First-principles data

Formula	Space group	System	Functional	Remark	Result	experimental value
EuNi2PbSn3	Pnma, #62	-	PBE+U	-	lattice constant a 18.82 Å; lattice constant b 4.491 Å; lattice constant c 7.326 Å	-
NaScN2I2	P4/mbm, #127	-	optB88-vdW	-	density of states within about 0.4 eV of the Fermi level 0.370 states/eV per atom	-
Ru2CoNiSi8	C2/m, #12	+2% isotropic strain within the (001) plane	DFT-PBE	-	volume 14.4 Å³/atom	-
ZnSnS2	Pm, #6	-	DFT-PBEsol	-	mean distance from the S site to its first shell of neighbours 2.489 Å	-
NaAu2	Fd-3m	at 10 GPa	SCAN	doubtful	density of states within about 0.2 eV of the Fermi level 0.200 states/eV per atom	-
YMn6Sn6	P6/mmm	-	CHGNet 0.3.0 (machine-learned potential)	-	volume 17.9 Å³/atom	-
YInAl2O6	R32, #155	-	DFT-PBEsol	-	volume 10.0 Å³/atom	-
Ti4Al2CN	P-3m1, #164	pressurized to 7.5 GPa	AM05	-	calculated band gap 0.00 eV	-
CsCl-type RuSi	Pm-3m	-	DFT-PBEsol	-	Drude plasma energy (mean over directions) 5.657 eV; resistivity times mean free path, ρλ (mean over directions) 17.71 10⁻¹⁶ Ω m²; Poisson's ratio (Hill average) 0.311; longitudinal speed of sound in a polycrystal 7.110 km/s; transverse speed of sound in a polycrystal 3.723 km/s; elastic Debye temperature 536.7 K	-
zinc-blende BN	-	+1% isotropic strain within the (001) plane	CHGNet 0.3.0 (machine-learned potential)	-	energy relative to the unstrained cell 1.760 meV/atom; mean in-plane stress, positive in tension 4.889 GPa	-
YBO3	Pnma	at 3 GPa	DFT-PBEsol	-	lattice constant a 5.427 Å; lattice constant b 4.929 Å; lattice constant c 7.694 Å; density 4.767 g/cm³; mean distance to the nearest neighbour 1.542 Å; mean distance from the Y site to its 9 nearest neighbours 2.432 Å	-
TiNbRu4	F-43m, #216	-	rSCAN	-	calculated band gap 0.00 eV	-
ZnTaNbO6	P42nm	-	DFT-PBEsol	-	energy of formation -2.54 eV/atom	-
In5AlAs6	P3m1, #156	-	RPBE+D3	-	calculated band gap 0.00 eV	-
IrCo2	P-3m1, #164	-	SevenNet-l3i5 (machine-learned potential)	-	energy of formation 0.03 eV/atom	-
half-Heusler TiNiSn	F-43m	-	DFT-HSE06	-	calculated smallest direct gap 1.595 eV	-
Hf6AlSiC4	P-6m2, #187	-	MACE-MPA-0 (machine-learned potential)	without LO-TO splitting	top optical phonon 589 cm-1	-
Sr2TiSnO6	I4/m, #87	ε_[110] = +2%, uniaxial	DFT-PBE	-	calculated smallest direct gap 2.742 eV	-
alpha-SnSe	-	ε_[010] = +2.25%, uniaxial	rev-vdW-DF2	-	lattice constant a 11.73 Å; lattice constant b 4.300 Å; lattice constant c 4.362 Å; density 5.965 g/cm³; mean distance to the nearest neighbour 2.767 Å; shortest distance from Se to its first shell of neighbours 2.767 Å	SnSe (orthorhombic layered, Pnma): a = 4.19, b = 4.46, c = 11.57 Å (on the paper's own axes); unstrained SnSe (Pnma): density = 6.13 g/cm³
CoFe	Pm-3m, #221	ε_[111] = +2%, uniaxial	RPBE	doubtful	mean Fermi velocity 3.842 10⁵ m/s	-
AlN	P-6m2	at 3 GPa	vdW-DF-C09	doubtful: the gap is so narrow that the bands may be crossed or inverted	calculated smallest direct gap 1.570 eV	AlN (F-43m): smallest direct gap = 5.93 eV (film, spectroscopic ellipsometry)
cubic BaF2	Fm-3m	-	revTPSS	-	volume 20.2 Å³/atom	volume = 19.86 Å³/atom (diffraction)
W2Sn2S5Te3	P3m1	-0.5% biaxial strain in the (0001) plane	rev-vdW-DF2	-	density of states within about 0.4 eV of the Fermi level 0.275 states/eV per atom; energy relative to the unstrained cell 0.537 meV/atom; mean in-plane stress, positive in tension -0.799 GPa	-
CuMnS2	R-3m	-	MACE-MPA-0 (machine-learned potential)	-	shear modulus (Hill average) 31.61 GPa; Young's modulus (Hill average) 81.21 GPa; elastic constant C11 80.62 GPa; elastic constant C12 20.96 GPa; elastic constant C13 49.07 GPa; elastic constant C33 274.5 GPa	-